1. AlNb₆Sb (space group Pm-3, #200), uniaxial [111] strain of +1.5%: DFT-PBE D(E) averaged from about 0.2 eV below to about 0.2 eV above E_F 1.360 states/eV per atom, E(ε) − E(0) 0.920 meV atom⁻¹, uniaxial stress (tension positive) 1.602 GPa
2. PbSn (space group I-4m2, #119): DFT-PBE D(E) averaged from about 0.2 eV below to about 0.2 eV above E_F 0.582 states/eV per atom, average Fermi velocity 11.80 10⁵ m/s
3. CoNi₂Pd₃Si₃ (space group I-4m2, #119): DFT (LDA) D(E) averaged from about 0.2 eV below to about 0.2 eV above E_F 0.658 states/eV per atom
4. W2MoCrN4 (space group P-3m1), +1.5% uniaxial strain along [11-20], other dimensions held: DFT-r2SCAN (remark: doubtful) D(E) averaged from about 0.2 eV below to about 0.2 eV above E_F 0.430 states/eV per atom
5. Nb: DFT-PBEsol D(E) averaged from about 0.2 eV below to about 0.2 eV above E_F 1.503 states/eV per atom, average Fermi velocity 5.655 10⁵ m/s
6. Hf₂NiSi₄Zr (space group Pm, #6): DFT-PBE D(E) averaged from about 0.2 eV below to about 0.2 eV above E_F 0.523 states/eV per atom
7. GeNiPtSi (space group Pm, #6), +3% biaxial (100) strain at constant perpendicular cell length: DFT-PBE D(E) averaged from about 0.2 eV below to about 0.2 eV above E_F 0.336 states/eV per atom, E(ε) − E(0) 23.53 meV atom⁻¹, average in-plane stress (tensile positive) 7.653 GPa
8. AuCl₆LiTa (space group R3, #146): DFT-r2SCAN D(E) averaged from about 0.2 eV below to about 0.2 eV above E_F 0.594 states/eV per atom
9. CoGeW (space group P-62m, #189): DFT-PBEsol D(E) averaged from about 0.2 eV below to about 0.2 eV above E_F 1.096 states/eV per atom, spin polarisation near the Fermi level -21.08 %, largest local spin magnetic moment μ_spin 0.620 Bohr magnetons
10. NiAl7 (space group C2/m), -1.5% biaxial strain in the (001) plane: DFT-PBE (remark: doubtful: the k-mesh, or the interpolation on it, may be too coarse) D(E) averaged from about 0.2 eV below to about 0.2 eV above E_F 0.395 states/eV per atom
11. CrNbS₄, 2D sheet, cell parameters taken from CrNbSe₄: DFT (LDA) D(E) averaged from about 0.2 eV below to about 0.2 eV above E_F 0.567 states/eV per atom, spin polarisation near the Fermi level 35.77 %, largest local spin magnetic moment μ_spin 2.487 Bohr magnetons
12. Fe2CuNi (space group R-3m): vdW-DF-cx D(E) averaged from about 0.2 eV below to about 0.2 eV above E_F 0.857 states/eV per atom, average Fermi velocity 3.306 10⁵ m/s, spin polarisation near the Fermi level -41.18 %, largest local spin magnetic moment μ_spin 2.325 Bohr magnetons
13. MoS₃SeV (space group P3m1, #156), -1.2% biaxial strain parallel to (0001): PBE+D3(BJ) D(E) averaged from about 0.2 eV below to about 0.2 eV above E_F 0.371 states/eV per atom, spin polarisation near the Fermi level -34.44 %, largest local spin magnetic moment μ_spin 0.640 Bohr magnetons, E(ε) − E(0) 3.954 meV atom⁻¹, average in-plane stress (tensile positive) -2.984 GPa
14. La₂O₄Pt (space group I4/mmm, #139), pressure: 2 GPa: DFT-PBE (remark: doubtful) D(E) averaged from about 0.2 eV below to about 0.2 eV above E_F 0.278 states/eV per atom
15. AuCoGe₂ (space group Pmn2₁, #31), uniaxial [100] strain of -4.5%: DFT-PBEsol D(E) averaged from about 0.2 eV below to about 0.2 eV above E_F 0.408 states/eV per atom
16. TiVMoN3 (space group P3m1), at 2 GPa: DFT-PBEsol D(E) averaged from about 0.2 eV below to about 0.2 eV above E_F 0.499 states/eV per atom
17. CPbSi₃ (space group C2/m, #12), pressure: 4 GPa: rev-vdW-DF2 D(E) averaged from about 0.2 eV below to about 0.2 eV above E_F 0.214 states/eV per atom
18. γ-TiAl (space group P4/mmm): DFT-PBE D(E) averaged from about 0.2 eV below to about 0.2 eV above E_F 0.907 states/eV per atom, average Fermi velocity 3.696 10⁵ m/s, Hill-averaged shear modulus G_H 69.28 GPa, E_Hill 173.1 GPa, C11 196.9 GPa, C12 64.62 GPa [expt.: TiAl (L1_0, P4/mmm): Young's modulus 173 GPa (298 K); TiAl (γ, P4/mmm): shear modulus 75.7 GPa (298 K)]
19. LaMnSi2 (space group Cmcm), -1% biaxial strain in the (100) plane: DFT (LDA) D(E) averaged from about 0.2 eV below to about 0.2 eV above E_F 0.559 states/eV per atom, spin polarisation near the Fermi level -22.19 %, largest local spin magnetic moment μ_spin 1.594 Bohr magnetons [expt.: LaMnSi2 (Cmcm): ordered moment 2.07 μB (for Mn, give or take 0.19, at 2 K, by neutron diffraction, on a powder)]
20. C₂Mo₂NbTa (space group P3m1, #156): DFT-PBE D(E) averaged from about 0.2 eV below to about 0.2 eV above E_F 0.371 states/eV per atom
21. AgLiMg₂ (space group Fm-3m, #225), pressure: 8 GPa: DFT-PBEsol D(E) averaged from about 0.2 eV below to about 0.2 eV above E_F 0.316 states/eV per atom, average Fermi velocity 10.55 10⁵ m/s
22. Ag3Cu3Sn2 (space group Pmm2), +4.5% shear strain between [010] and [001]: revPBE D(E) averaged from about 0.2 eV below to about 0.2 eV above E_F 0.280 states/eV per atom
23. ISbW (space group P-6m2, #187), cell parameters taken from WBiI: rev-vdW-DF2 D(E) averaged from about 0.2 eV below to about 0.2 eV above E_F 0.981 states/eV per atom
24. CoGe₂Pd (space group Pmn2₁, #31), uniaxial [100] strain of +1.5%: DFT (LDA) D(E) averaged from about 0.2 eV below to about 0.2 eV above E_F 0.378 states/eV per atom, E(ε) − E(0) 0.478 meV atom⁻¹, uniaxial stress (tension positive) 0.944 GPa